{"formula": "L12 Ni3Sn", "sg": "Pm-3m", "expt.": "Ni3Sn (P63/mmc): band gap = 0 eV (a metal, no gap)", "xc": "vdW-DF2", "calculated bandgap [eV]": 0.00}